DFT results

Measurements on BaIrIn2 (Cmcm) at ambient pressure find a volume of 25.71 Å³/atom (diffraction). With MACE-MPA-0 (machine-learned potential), we obtain for the Ba-Ir-In compound BaIrIn₂ [Cmcm] (under 1 GPa) a volume of 26.3 Å³ per atom.
Calculations on TiNb2Si2C5 [P3m1] with PET-OMat-S (machine-learned potential) yield a volume of 12.6 Å³ per atom.
With HSE06 hybrid DFT, we obtain for the Ca-La-Ag compound CaLa₂Ag₆ [P6/mmm] (uniaxially strained by -2.4% along [112̄0]) a volume of 25.1 Å³ per atom.
With MACE-MPA-0 (machine-learned potential), we obtain for the Ti-Ru-Pt compound Ti₃Ru₂Pt [P4/mmm] a volume of 15.0 Å³ per atom.
With DFT (PBEsol), we obtain for the lanthanum scandium aluminum oxide La₂ScAlO₆ [I4/m] a volume of 11.9 Å³ per atom.
Calculations on the Ca-Au-Al-Cd compound Ca₄Au₄AlCd [Pmmm] with PET-OMat-S (machine-learned potential) yield a volume of 24.4 Å³ per atom.
Calculations on the calcium zinc tungsten oxide Ca₂ZnWO₆ [R3] with MACE-MPA-0 (machine-learned potential) yield a volume of 12.5 Å³ per atom.
With rev-vdW-DF2, we obtain for Ta₂CSeTe [P3m1] a volume of 18.4 Å³ per atom.
With SevenNet-l3i5 (machine-learned potential), we obtain for the lutetium bismuth oxide LuBiO₂ [R3̄m] a volume of 17.4 Å³ per atom.
With DFT (PBEsol), we obtain for the lithium zinc scandium oxide LiZn₂ScO₄ [I4̄2m] a volume of 11.9 Å³ per atom.
With r²SCAN+D3(BJ), we obtain for Sb₂InSn [P4/mmm] ((001)-plane biaxial strain: -1%) a volume of 27.5 Å³ per atom.
In the lab, unstrained PbO2 (P42/mnm) shows a volume of 13.88 Å³/atom (diffraction). Calculations on pyrite-type PbO2 [Pa-3] (+0.5% biaxial strain in the (001) plane) with mBEEF yield a volume of 13.1 Å³ per atom.
Calculations on CaZn [Pm-3m] with vdW-DF-cx yield a volume of 22.6 Å³ per atom.
With rVV10, we obtain for C₁₀H₈Br₂F₂N₂Pd [P1̄] (under 1 GPa) a volume of 11.2 Å³ per atom.
Calculations on SrCa3O4 [Pm-3m] with r2SCAN meta-GGA yield a volume of 14.8 Å³ per atom.
Calculations on the silver gold antimonide Ag₂AuSb₄ [C2/m] ((001)-plane biaxial strain: -1%) with r2SCAN meta-GGA yield a volume of 25.0 Å³ per atom.
Calculations on the Fe-Rh-In compound FeRh₂In₃ [P4/mmm] with HSE06 hybrid DFT (remark: not the ground state) yield a volume of 16.5 Å³ per atom.
Calculations on the Sc-Hf-Sn compound ScHfSn [P4/nmm] with r2SCAN meta-GGA yield a volume of 23.3 Å³ per atom.
With MACE-MPA-0 (machine-learned potential), we obtain for IrPtGe₂Si₂ [R3̄m] a volume of 17.0 Å³ per atom.
Calculations on inverse Heusler Mn₂CoAl with SevenNet-0 (machine-learned potential) yield a volume of 11.8 Å³ per atom.
Experimentally, unstrained Sr3Ru2O7 (I4/mmm) has a volume of 12.96 Å³/atom (diffraction). Calculations on bilayer strontium ruthenate [I4/mmm] ((001)-plane biaxial strain: -0.8%) with r2SCAN meta-GGA yield a volume of 13.0 Å³ per atom.
With SCAN+rVV10, we obtain for the Ag-Cu compound AgCu [R3̄m] (uniaxially strained by +1.5% along [0001]) a volume of 14.4 Å³ per atom.
With PET-OMat-S (machine-learned potential), we obtain for the Cr-Al compound CrAl [Fd3̄m] a volume of 13.1 Å³ per atom.
In the lab, Ti3NiS6 (R-3) shows a volume of 16.95 Å³/atom (diffraction). Calculations on Ti3NiS6 [R-3] with MACE-MPA-0 (machine-learned potential) yield a volume of 17.1 Å³ per atom.